Calculated properties

HfSnO4 in P21/m; DFT (PBEsol); volume per atom: 11.6 Å³ per atom
tantalum tungsten nitride (Ta3W3N4) in P4mm; vdW-DF; calculated E_g: 0.00 eV
holmium scandium vanadium silicide (HoSc3V4Si4) in Pm; DFT (PBE); formation energy: -0.55 eV per atom
thallium gallium selenide (TlGaSe2), 2D slab; DFT (PBEsol) (remark: doubtful); EA: 4.39 eV
hexagonal tripotassium antimonide, at 1 GPa; HSE06@PBE; calculated E_g: 1.11 eV; vs experiment: K3Sb (hexagonal, Na3As type, P63/mmc): band gap = 1.1 eV (n-type)
HfGeZr2S8 in P-42m; SevenNet-l3i5 (machine-learned potential); elastic constant C44: 16.07 GPa
SnSi3O8 in Immm; r2SCAN meta-GGA; formation energy: -2.50 eV per atom
strontium calcium zinc nitride (SrCa3Zn2N4) in Amm2, under biaxial strain of -0.75% in the (001) plane; r2SCAN meta-GGA; maximum first-shell bond length around strontium: 2.578 Å; (001) out-of-plane strain: 0.319 %
lutetium scandium titanium oxide (LuScTi2O7) in C2/m; DFT (PBEsol) (remark: doubtful); m_e*: 3.52 m_0
HfSnGeSi3N8 in Pm, at 4.5 GPa; WC; calculated smallest direct gap: 2.099 eV
silver indium antimonide (Ag2In2Sb) in Cm; PET-OMAD-S (machine-learned potential); volume per atom: 21.9 Å³ per atom
CaTiO3 in P4mm; DFT (PBEsol); softest optical mode frequency at q = 0 (negative if unstable): 135.0 cm-1; average high-frequency dielectric constant: 5.541; orientationally averaged refractive index in the long-wavelength limit: 2.354; birefringence (n_e − n_o): -0.129; vs experiment: CaTiO3 (Pnma): electronic permittivity = 6 (from n squared); CaTiO3 (orthorhombic, Pnma): refractive index = 2.33 (at 589 nm); CaTiO3 (perovskite, orthorhombic, Pnma): size of the birefringence = 0.002 (single crystal, at 589 nm)
Fe-Co compound Fe3Co2 in Fmmm, (001) in-plane biaxial strain of +2.25%, no out-of-plane cell relaxation; DFT-LDA; magnetic moment per atom: 2.17 μ_B/atom
MgCu2TiO4 in C2/m; PET-MAD-S 1.6 (machine-learned potential); volume per atom: 11.3 Å³ per atom
TaSi5C6 in P3m1; rev-vdW-DF2 (remark: doubtful: it includes the strain energy of another functional's geometry); formation energy: -0.16 eV per atom
Zn2TeSe in P-4m2, under biaxial strain of -1% in the (100) plane; RPBE; volume per atom: 28.1 Å³ per atom
titanium niobium carbide (Ti3NbC4) in P-43m, -1% strain applied along the [110] axis; DFT-LDA; D(E) averaged from about 0.2 eV below to about 0.2 eV above E_F: 0.408 states/eV per atom; E(ε) − E(0): 0.596 meV per atom; stress along the uniaxial loading direction (positive for tension): -1.535 GPa
lithium bismuthate (LiBiO3) in R-3c; DFT (PBEsol) (remark: doubtful); reciprocal of the direction-averaged inverse hole effective mass: 2.646 m_0
lanthanum titanium aluminum oxide (LaTiAl2O6) in I-42m, at 1.5 GPa; HSE06+D3(BJ)-ATM; magnetic moment per atom: 0.10 μ_B/atom
mercurous sulphate (Hg2SO4) in P2/c, under biaxial strain of -1% in the (001) plane; PBE0@PBE; calculated E_g: 3.91 eV
3R-CuRhO2, +1.6% strain applied along the [1-100] axis; DFT (PBEsol) (remark: doubtful); reciprocal of the direction-averaged inverse hole effective mass: 1.829 m_0
barium zirconium hafnium oxide (Ba2ZrHfO6) in P4/mmm; HSE06 hybrid DFT; calculated E_g: 4.78 eV
SrGe2Si2 in P-3m1; r2SCAN meta-GGA; D(E) averaged from about 0.2 eV below to about 0.2 eV above E_F: 0.219 states/eV per atom; G_H: 32.61 GPa; Young's modulus E in the Hill approximation: 80.95 GPa; elastic constant C11: 92.56 GPa; elastic constant C12: 43.87 GPa; elastic constant C13: 29.87 GPa
lutetium orthotantalate (LuTaO4) in P2/c, +1.5% strain applied along the [100] axis; DFT (PBE) (remark: doubtful: this method may have relaxed the cell to another structure than the given one); cell length a: 5.081 Å; unit cell dimension b: 5.702 Å; unit-cell parameter c: 5.223 Å; volumetric mass density: 9.233 g/cm³; average nearest-neighbor distance ⟨d_NN⟩: 1.986 Å; shortest O nearest-neighbour distance: 1.903 Å; vs experiment: LuTaO4 (M'-type fergusonite, P2/a, P2/c): a = 5.237, b = 5.424, c = 5.058 Å (ceramic, P2/a setting, powder XRD, on the paper's own axes); unstrained LuTaO4 (phase not stated): density = 9.75 g/cm³